{"formula": "W3Ta5", "sg": "P4/mmm", "xc": "r2SCAN+SOC", "density of states N(E) averaged over approximately EF ± 0.2 eV [states/eV per atom]": 0.888}
{"formula": "CuGePS", "sg": "R3m", "case": "shear strain of +3.38% between the [1-100] and [11-20] directions", "xc": "r2SCAN meta-GGA", "average nearest-neighbor distance ⟨dNN⟩ [Å]": 2.216, "distance from copper to the closest atom in its first coordination shell [Å]": 2.221, "distance from Cu to its farthest first-shell neighbor [Å]": 2.285}
{"formula": "Al2GaHf", "sg": "I4/mmm", "xc": "PET-OMat-S (machine-learned potential)", "ΔHf [eV atom⁻¹]": -0.40}
{"formula": "Ge3O4", "sg": "P21/c", "case": "+0.75% uniaxial strain along [001]", "xc": "r2SCAN+rVV10", "lowest zone-center optical phonon frequency (negative if imaginary) [cm^-1]": 107.7}
{"formula": "InHg2AgTe4", "sg": "I-42m", "xc": "GGA-PBEsol", "mean atomic volume [Å^3/atom]": 33.7}
{"formula": "Zn3Cd3SeTe5", "sg": "P3m1", "case": "at 1 GPa", "xc": "Stillinger-Weber (force field)", "mean atomic volume [Å^3/atom]": 29.4}
{"formula": "InWTaC", "sg": "P-6m2", "xc": "PET-MAD-S 1.6 (machine-learned potential)", "elastic stiffness c44 [GPa]": 92.48, "ν_VRH": 0.268, "isotropic aggregate VP [km/s]": 4.506, "polycrystalline shear wave velocity [km/s]": 2.537, "Debye temperature from elastic constants [K]": 339.8}
{"formula": "CdAg2GeTe4", "sg": "I-4", "xc": "GGA-PBEsol", "mean atomic volume [Å^3/atom]": 31.2}
{"formula": "Mn3VNb2", "sg": "P4/mmm", "xc": "r2SCAN meta-GGA", "density of states N(E) averaged over approximately EF ± 0.2 eV [states/eV per atom]": 0.296}
{"formula": "CsRbK2ZnP2", "sg": "R3m", "xc": "r2SCAN meta-GGA", "calculated lowest direct band-gap energy E_dir [eV]": 1.277}
{"formula": "ScAlCO", "sg": "R-3m", "xc": "r2SCAN meta-GGA", "remark": "without LO-TO splitting", "maximum zone-center phonon frequency (no LO-TO splitting) [cm^-1]": 759}
{"formula": "B4AsSb3", "sg": "I-42m", "xc": "GGA-PBEsol", "lowest zone-center optical phonon frequency (negative if imaginary) [cm^-1]": 135.9, "directionally averaged lattice thermal conductivity κL at room temperature [W/(m·K)]": 161.1, "κph(300 K) perpendicular to the c axis [W/(m·K)]": 167.7, "κph ∥ c at room temperature [W/(m·K)]": 147.7, "directionally averaged lattice thermal conductivity at room temperature without isotope scattering [W/(m·K)]": 217.8}
{"formula": "AlCu2Mo", "sg": "P4/mmm", "xc": "GGA-PBEsol", "density of states N(E) averaged over approximately EF ± 0.2 eV [states/eV per atom]": 0.521, "Fermi-surface average of vF [10⁵ m/s]": 3.526, "Voigt–Reuss–Hill shear modulus [GPa]": 84.63, "Young's modulus (Voigt–Reuss–Hill average) [GPa]": 219.6, "elastic stiffness c11 [GPa]": 259.7, "elastic stiffness c12 [GPa]": 139.1}
{"formula": "Bi3AuNi", "sg": "P21/m", "xc": "r2SCAN meta-GGA", "lowest zone-center optical phonon frequency (negative if imaginary) [cm^-1]": 25.88}
{"formula": "Al2InNP2", "sg": "Imm2", "case": "at 4 GPa", "xc": "AM05", "mean atomic volume [Å^3/atom]": 17.7}
{"formula": "AuNi4", "sg": "C2/m", "xc": "HSE06 hybrid DFT", "density of states N(E) averaged over approximately EF ± 0.2 eV [states/eV per atom]": 0.316, "spin polarization P close to the Fermi level [%]": -29.03, "largest atomic spin magnetic moment [μB]": 1.145}
{"formula": "RbY2TlSe4", "sg": "P-6m2", "xc": "r2SCAN meta-GGA", "ΔHf [eV atom⁻¹]": -1.83}
{"formula": "chalcopyrite cadmium germanium diphosphide", "xc": "r2SCAN meta-GGA", "mean atomic volume [Å^3/atom]": 22.5, "measured": "volume = 22.15 Å³/atom (diffraction)"}
{"formula": "KS8", "sg": "I4/mmm", "xc": "HISS", "calculated E_gap [eV]": 0.00}
{"formula": "AlGa4As5", "sg": "R3m", "xc": "optB88-vdW", "remark": "doubtful: it includes the strain energy of another functional's geometry", "ΔHf [eV atom⁻¹]": -0.38}
{"formula": "Ga2In2PSb3", "sg": "P3m1", "xc": "PET-MAD-S 1.6 (machine-learned potential)", "elastic stiffness c44 [GPa]": 21.03, "ν_VRH": 0.285, "empirical Vickers hardness estimate [GPa]": 3.667, "isotropic aggregate VP [km/s]": 3.890, "polycrystalline shear wave velocity [km/s]": 2.132, "Debye temperature from elastic constants [K]": 228.4}
{"formula": "PtRhSi", "sg": "F-43m", "xc": "r2SCAN meta-GGA", "bulk modulus K [GPa]": 233}
{"formula": "Zn3MgO4", "sg": "P-4m2", "case": "+2% (001) biaxial strain", "xc": "N12-SX", "calculated lowest direct band-gap energy E_dir [eV]": 3.043, "measured": "Zn3MgO4 (alloy, P63mc): band gap = 3.83 eV (film, optical absorption)"}
{"formula": "CuAu-ordered AlGaN2", "case": "at 6 GPa", "xc": "GGA-PBEsol", "mean atomic volume [Å^3/atom]": 10.6}